Calculated properties

NiSc2Si in #11; r2SCAN meta-GGA; bulk modulus: 101 GPa
cubic Laves phase Ir2Th; r2SCAN meta-GGA; density: 18.11 g/cm³; energy above competing phases: 7 meV/atom; cohesive energy: 7.59 eV/atom; states at Fermi level: 1.04 per eV per atom
BaSiP2(1 0 1) in #122; r2SCAN meta-GGA; surface energy: 0.74 J/m²
CaAl9ZrO18B in #176; diffusion Monte Carlo on cohesion (with LDA's fixed nodes); cohesive energy by diffusion Monte Carlo: 6.57 eV per atom
Cd2V2O7 in C2/m; r2SCAN meta-GGA; density: 4.71 g/cm³; energy above competing phases: -41 meV/atom; cohesive energy: 5.02 eV/atom
Ag3ZrTe4 in Pm; r2SCAN meta-GGA; density: 6.68 g/cm³; energy above competing phases: 119 meV/atom; cohesive energy: 3.27 eV/atom; states at Fermi level: 0.28 per eV per atom
Hf2Ti2C3 in C2/m; r2SCAN meta-GGA; calculated band gap: 0.00 eV
CrLiGe2O6 in #15; r²SCAN+U; volume: 11.2 Å³ per atom [measured: CrLiGe2O6 (P21/c): volume = 10.79 Å³/atom (295 K, diffraction)]
Sn4Mn in #139; r²SCAN+DMFT at 600 K with a fixed double counting, paramagnetic; paramagnet's gap by DMFT: 0.0 eV; instantaneous local moment by DMFT: 3.181 μB; lasting local moment by DMFT: 2.90 μB
Ca3Mo2O7 in Cc; r²SCAN+U; net moment per magnetic atom with spins free to turn: 0.00 μB
Y2SiSe in #141; r²SCAN+rVV10; density: 4.84 g/cm³; energy above competing phases: 17 meV/atom; cohesive energy: 5.60 eV/atom; states at Fermi level: 0.14 per eV per atom
Cu2SiS3 in #36; r²SCAN+rVV10; net moment: 0.00 μB per atom
Ga4SiO8 in #12; r2SCAN meta-GGA; density: 5.32 g/cm³; energy above competing phases: 65 meV/atom; cohesive energy: 5.22 eV/atom
AuSr2N(0 1 0) in #63; r2SCAN meta-GGA; surface energy: 0.53 J/m²
BiGd3O3 in #12; r2SCAN meta-GGA; energy of formation: -2.96 eV per atom
InSbSe in #62; HSE06 hybrid DFT; calculated least direct gap: 1.61 eV